| Formula | Space group | Case | Theory | Remark | Net magnetic moment [μB per atom] | experiment |
|---|---|---|---|---|---|---|
| Cd₂MnNiS₄ | P3m1, no. 156 | SL with (m, n) = (1, 1) | AM05 | - | 0.8 | - |
| TiVO₄ | P4̄2₁m, no. 113 | SL with (m, n) = (2, 2) | DFT-PBE | - | 0.2 | - |
| RhNiCu | Imm2 | - | DFT-PBE | - | 0.4 | - |
| HfZrCr₂C₂N₂ | P3m1, no. 156 | SL with (m, n) = (1, 1) | DFT-PBEsol | not the ground state | 0.4 | - |
| CoCu | P4/mmm, no. 123 | SL with (m, n) = (1, 1) | DFT-PBE | - | 0.9 | - |
| Fe₂CoNiB₄ | Pm, no. 6 | SL with (m, n) = (1, 1) | AM05 | - | 0.2 | - |
| GdLaO₃ | P3m1, no. 156 | - | RPBE | - | 1.4 | - |
| MnNiSi | P63/mmc | - | DFT (r2SCAN) | - | 1.0 | MnNiSi (orthorhombic Co2P type, Pnma): saturation moment per atom = 0.837 μB (powder, Faraday method) |
| FeCoPtNi | Pmmm, no. 47 | - | DFT-PBE | - | 1.4 | FeCoPtNi (alloy, Fm-3m): saturation moment per atom = 1.452 μB (50 K, isothermal magnetization) |
| NiClBr | - | freestanding sheet | MS2 | - | 0.7 | - |
| Y₂Fe₂CuNi₆Pt | P6̄m2, no. 187 | SL with (m, n) = (1, 1) | LDA (VWN) | - | 0.6 | - |
| CoPdPtNi₂ | Pc, no. 7 | SL with (m, n) = (2, 2) | DFT-PBEsol | - | 0.7 | - |
| MnCoPt₃Ni₃ | Pmmm, no. 47 | SL with (m, n) = (2, 2) | DFT-PBE | - | 1.0 | - |
| SrEuTl₄ | P6̄m2, no. 187 | SL with (m, n) = (1, 1) | LAK | - | 1.2 | - |
| Cu₂CoSn | Cmcm, no. 63 | - | DFT-PBEsol | doubtful | 0.0 | - |
| Mn2Fe2Pt2CoNi | Pc | 2 + 2 superlattice | DFT-PBEsol | - | 1.7 | - |
| SrCaFe2O4 | P4/mmm | 1 + 1 superlattice | DFT-PBE | - | 0.7 | - |
| NaCuIn2I8 | P3m1 | 1 + 1 superlattice | HSEsol | - | 0.0 | - |
| FeNiGe | P6₃/mmc, no. 194 | - | revPBE | - | 0.8 | - |
| Mg₂ZnCuO₄ | P6̄m2, no. 187 | SL with (m, n) = (2, 2) | DFT-PBEsol | - | 0.0 | - |
| IrCo₂Pt | C2/m, no. 12 | - | DFT-PBEsol | - | 1.0 | - |
| NiFe | P6̄m2, no. 187 | - | DFT (r2SCAN) | - | 1.7 | NiFe (alloy, Fm-3m): saturation moment per atom = 1.64 μB (magnetic induction) |
| Fe₄PdPtNi₂ | P4/mmm, no. 123 | SL with (m, n) = (1, 1) | WC | - | 1.6 | - |
| CoPtPdNi | Pmmm, no. 47 | - | DFT (LDA) | - | 0.8 | - |